Task: estimate the TASK result for a RuO2(100) slab (space group C2/m) (20.7 Å thick layer).
Answer: work function 5.56 eV
In the lab, RuO2 (P42/mnm) shows a work function of 5 eV (approximate, electrode).

Q: What does r²SCAN give for a SrTiN2(100) slab (space group P4/nmm) (5.8 Å thick layer)?
A: The calculated smallest direct gap is 1.794 eV.
As measured, bulk SrTiN2 (P4/nmm) has a band gap of 1.63 eV (polycrystal, optical absorption edge).

Q: What does HSE give for the neutral point defect V_O (site 4 of 5) in La3Ti4O12 (space group Amm2) (38 atoms/cell)?
A: The density of states within about 0.4 eV of the Fermi level is 0.230 states/eV per atom.

Q: What does HSE give for a Rh2Ni3(10-11) slab (space group R-3m) (8.9 Å thick layer) (remark: doubtful)?
A: The work function is 4.38 eV.

Task: estimate the TPSS result for a tetragonal NaBH4(110) slab (space group P42/nmc) (9.0 Å thick layer).
Answer: electron affinity 0.76 eV

Task: estimate the r²SCAN result for a BaS3(100) slab (space group Aea2) (6.8 Å thick layer).
Answer: calculated band gap 1.54 eV
In experiments on BaS3 (P-421m), the band gap is 2.51 eV (nanostructure, diffuse reflectance).

Q: What does HISS give for the neutral point defect V_Y (site 2 of 3) in Y5Zr3N8 (space group R-3m) (32 atoms/cell)?
A: The density of states within about 0.4 eV of the Fermi level is 0.116 states/eV per atom.

Task: estimate the r²SCAN+SOC result for the point defect La_Y in YZnNiGe2 (space group I-4m2) (1/5 substitution).
Answer: density of states within about 0.4 eV of the Fermi level 0.252 states/eV per atom

Task: estimate the PET-OMat-S+D3(BJ) (machine-learned potential) result for a Bi2Sb2Te3(11-20) slab (space group R-3m) (8.7 Å thick layer).
Answer: surface energy 0.58 J/m2

Task: estimate the PET-OMAD-S (machine-learned potential) result for HfTi2MoN4 (space group P-3m1) (remark: without LO-TO splitting).
Answer: top optical phonon 591 cm-1

Task: estimate the r²SCAN+SOC result for the point defect Si_Ga (next to 1 Ga, 1 S and 2 Te) in a sheet of Ga2TeS (1/16 substitution) (remark: doubtful).
Answer: work function 3.60 eV

Q: What does r²SCAN give for Ba2MgB2O6 (space group R-3m)?
A: The lattice constant a is 5.352 Å and the lattice constant c is 16.57 Å.
When it is measured, a = 5.343, c = 16.52 Å (X-ray diffraction).